Computed values

C6F4I2 [P2_1/c, no. 14], +2% (001) biaxial strain; r²SCAN+D3(BJ); volume: 17.8 Å³ per atom [measured: unstrained C6F4I2 (P21/c): volume 17.39 Å³/atom (180 K, diffraction)]